Simulation summary

crystal  symmetry  theory  result  measured
anatase-type SnO2  -  rVV10  volume 14.4 Å³ per atom  SnO2 (P42/mnm): volume = 11.91 Å³/atom (diffraction)
Si3Sb4  P31c  PBEsol  bulk modulus 29 GPa  -